Compound; Space group; System; Method; Result; lab value
M'-TaYO4; -; -; HSE; atomic volume 12 Å³/atom; volume 12.25 Å³/atom (diffraction)
PtIrW2; P4/mmm; -; LDA; atomic volume 15 Å³/atom; -
Hf4O2AsTe; P-6m2; -; GGA-PBEsol; "elastic stiffness constant C33 257.9 GPa; elastic stiffness constant C44 42.19 GPa; Poisson's ratio (Voigt–Reuss–Hill average) 0.366; longitudinal sound velocity v_l (polycrystalline) 4.099 km s⁻¹; polycrystalline shear wave velocity 1.884 km s⁻¹; Debye temperature from elastic constants 250.5 K"; -
MgSiO3 post-perovskite; -; -1% uniaxial deformation along [010]; r²SCAN; "unit-cell edge length a 2.685 angstrom; length of lattice vector b 8.989 angstrom; lattice parameter c 6.665 angstrom; density 4.145 g cm⁻³; avg. NN distance r_NN 1.841 angstrom; smallest first-neighbour distance of magnesium 2.019 angstrom"; unstrained MgSiO3 (enstatite, orthorhombic, Pbca): density 3.2 g/cm³
NiPSe; P3m1; -; rVV10; "N(E) within ~0.2 eV of E_F 0.434 states/eV per atom; average Fermi velocity 5.934 10⁵ m/s"; -
zinc-blende GaP; -; -; PBEsol+D3(BJ); atomic volume 20 Å³/atom; volume 20.24 Å³/atom (diffraction)
moncheite (PtTe2); -; -; SevenNet-0 (machine-learned potential); atomic volume 26 Å³/atom; volume 24.43 Å³/atom (diffraction)
Cd2STe; P3m1; -; HSE; computed bandgap 0.9 eV; -